ErPaO4 (P4/mmm, No. 123) / DD-r2SCANH (remark: 4f levels left out) / computed bandgap: 4.65 eV
tetradymite (Bi2Te2S) (R-3m) / HSE06 / computed bandgap: 0.67 eV [experiment: band gap = 0.22 eV (polycrystal, from the Seebeck coefficient against temperature)]